Simulation summary

LaRhPdSi$_2$ (I-4m2, #119), neutral antisite rhodium on the silicon sublattice, supercell of 25 atoms / DFT-HSE06 / density of states within about 0.4 eV of the Fermi energy: 0.514 states/eV per atom
AgCu$_2$Zn$_3$ (P4/mmm, #123) / WC / mean atomic volume: 13 Å³ per atom
enargite-type Cu$_3$PSe$_4$ / HLE17 (remark: doubtful) / theoretical width of the largest electronic gap close to E$_F$: 0.729 eV; vs measured: band gap = 1.4 eV (powder, 295 K, diffuse reflectance)
Ba2LaCu3O7 (P4mm), C substituting for O (site 3 of 4), 1 in 28 / DFT-r2SCAN / energy of substitution: 6.9 eV
TaNbPt$_4$ (Cmmm, #65) / DFT-HSE06 / density of states within about 0.4 eV of the Fermi energy: 0.312 states/eV per atom
Lu$_4$Hf$_3$O$_{12}$ (P-1, #2), (001) facet, 12.4 Å thick film / DFT-r2SCAN / conduction band minimum below the vacuum level: 2.2 eV
Ti$_2$NbIn (P4/mmm, #123) / DFT-PBEsol / wavenumber of the lowest-lying optical phonon at the Brillouin zone centre (negative if imaginary): 133.6 cm⁻¹
Ta$_5$VC$_3$ (P3m1, #156) / DFT-r2SCAN / a: 3.083 Å / unit-cell edge length c: 14.59 Å